DFT results

| crystal | space group | system | functional | remark | result | experiment |
|---|---|---|---|---|---|---|
| CdGa2O4 | P-42m, No. 111 | substitutional Si impurity at the Ga site (Si_Ga), 1 in 8 | DFT-HSE06 | doubtful: it includes the strain energy of another functional's geometry | energy of substitution -1.79 eV | - |
| Cs3RbK2Bi2 | P3m1, No. 156 | neutral missing K atom (v_K) (9-fold site), 32-atom cell | DFT-r2SCAN | - | density of states within about 0.4 eV of the Fermi energy 1.106 states/eV per atom | - |
| Sc3Rh4Zn | R-3m | (10-10) surface, 3.8 Å film | HISS | - | density of states within about 0.2 eV of the Fermi energy 0.356 states/eV per atom | - |
| beta-LiSn | - | (001) slab, 10.7 Å film | DFT-PBEsol | - | surface energy σ 0.70 J/m^2 | - |
| Ti2NbRu6Al3 | P-3m1, No. 164 | (10-10) slab, 3.7 Å film | r2SCAN+SOC | - | surface energy σ 2.86 J/m^2 | - |
| KAgSiF6 | P312 | neutral O interstitial, 27-atom cell | PBEsol+SOC | - | total spin moment per cell 1.978 Bohr magnetons; maximum site-projected spin moment 0.864 Bohr magnetons; maximum on-site orbital magnetic moment (absolute value) 0.469 Bohr magnetons | - |
| BeCu2Br4 | I-42m, No. 121 | (100) slab, 8.4 Å film | DFT (LDA) | - | electron affinity (EA) 3.75 eV | - |
| ScSb3Se4TeS | Pm | - | rev-vdW-DF2 | - | ScSb3Se4Te2–ScSb3Se4S2 mixing energy (Pm endmembers as reference) 2.380 meV/atom | - |
| In5P3As2 | C2, No. 5 | substitutional Pb impurity at the In site (Pb_In) (site 3 of 3), 1 in 20 | DFT-r2SCAN | - | theoretical largest Eg near the Fermi energy 0.345 eV; theoretical E_LUMO − E_HOMO 0.000 eV | In5P3As2 (alloy, F-43m): band gap = 0.93 eV (film, 4 K, photoluminescence) |
| Sc2TaNbGe2 | - | (001) film, about 15 Å thick | HISS | - | theoretical E_gap 0.00 eV | - |
| BaPt2GeBi | P21/m, No. 11 | (100) slab, 4.8 Å film | DFT-r2SCAN | - | mean NN distance 2.648 Å; vertical distance between the film's topmost and bottommost nuclei 2.930 Å; minimum interatomic distance 2.458 Å | - |
| CoAuCuSn3 | P-3m1 | (10-10) surface, 3.5 Å film | PET-OMat-S (machine-learned potential) | - | surface energy σ 0.76 J/m^2 | - |
| BaSrO2 | P-6m2, No. 187 | (11-20) slab, 9.1 Å film | DFT (LDA) | - | IP 2.46 eV | - |
| BaCuPd2O4 | Ama2 | - | DFT-PBEsol | - | average volume per atom 12.7 Å³/atom | - |
| Sr2SnO4 | P42/ncm, No. 138 | substitutional Zn impurity at the Sn site (Zn_Sn), 1 in 4 | DFT (LDA) | doubtful: the moment doesn't fit the electron count, so bands are partly filled on this k-mesh | total spin moment per cell 1.778 Bohr magnetons; maximum site-projected spin moment 0.356 Bohr magnetons | - |
| Hf3Zr3RhSb2 | P31m, No. 157 | substitutional Ta impurity at the Hf site (Ta_Hf), 1 in 9 | DFT-PBEsol | - | energy of substitution 0.69 eV | - |
| double perovskite MgLa2ZrO6 | - | - | DFT-PBEsol | - | isotropic shear modulus μ (Hill approximation) 74.01 GPa; VRH-averaged elastic modulus E 190.1 GPa; Poisson's ratio (Hill) 0.284; longitudinal sound velocity vl (polycrystalline) 6.284 km s⁻¹; S-wave velocity of the polycrystalline material 3.449 km s⁻¹ | - |
| HfZrSSe3 | Cm, No. 8 | 2D sheet, 1 layer | HISS | - | theoretical E_gap 1.67 eV | - |
| Mg5Pd2Cu | Pbam, No. 55 | substitutional Al impurity at the Mg site (Al_Mg) (13-fold site), 1 in 20 | SG4 | doubtful: it includes the strain energy of another functional's geometry | energy of substitution -0.46 eV | - |
| LaPdMnGe2 | I-4m2, No. 119 | (100) slab, 6.4 Å film | PBEsol+DMFT | - | theoretical E_gap 0.00 eV | - |
| Sc4BiSe3 | I4/mmm, No. 139 | - | PET-OMat-S (machine-learned potential) | - | ΔHf -1.29 eV atom⁻¹ | - |
| MnRh6Al5 | Cmmm | - | MACE-MPA-0 (machine-learned potential) | - | incompressibility 201 GPa | - |
| NiRh2S4 | I41/amd, No. 141 | substitutional Br impurity at the S site (Br_S), 1 in 16 | PET-OMat-S (machine-learned potential) | - | energy of substitution 0.44 eV | - |
| Ru3RhPt2 | P3m1, No. 156 | neutral Pt-on-Ru antisite defect (Pt_Ru) (next to 3 Rh and 9 Ru), 54-atom cell, from the pure elements | DFT-PBEsol | - | E_f 0.10 eV | - |
| TaPd14Cu | P4/mmm, No. 123 | neutral Cu-on-Pd antisite defect (Cu_Pd) (site 5 of 5), 32-atom cell | DFT-PBEsol | - | density of states within about 0.4 eV of the Fermi energy 0.994 states/eV per atom | - |
| infinite-layer CaCuO2 | - | substitutional Cl impurity at the O site (Cl_O), 1 in 16 | DFT-PBEsol | - | density of states within about 0.4 eV of the Fermi energy 0.165 states/eV per atom | - |
| AgRhF4 | P21/c, No. 14 | neutral F interstitial (F_i), 24-atom cell, from the pure elements | SevenNet-l3i5 (machine-learned potential) | - | E_f -0.41 eV | - |
| ScOCl | - | substitutional Te impurity at the Cl site (Te_Cl) in a sheet, 1 in 8 | DFT-r2SCAN | - | energy of substitution 3.36 eV | - |
| Co2PtNi8 | C2/m, No. 12 | (001) slab, 10.7 Å film | vdW-DF-C09 | - | density of states within about 0.2 eV of the Fermi energy 1.337 states/eV per atom; spin polarization P close to the Fermi level -74.49 %; maximum site-projected spin moment 1.960 Bohr magnetons | - |
| WNi3Zn2 | P4/mmm | (101) surface, 12.9 Å film | AM05 | doubtful: it includes the strain energy of another functional's geometry | surface energy σ 2.83 J/m^2 | - |
| Ba2Au4ZnGe3 | P-4m2, No. 115 | neutral missing Au atom (v_Au) (site 1 of 3), 30-atom cell | BEEF-vdW | - | density of states within about 0.4 eV of the Fermi energy 0.455 states/eV per atom | - |
| IrGa4Al | I4/mcm | Sn substituting for Ga, 1 in 16 | DFT-r2SCAN | - | energy of substitution 0.21 eV | - |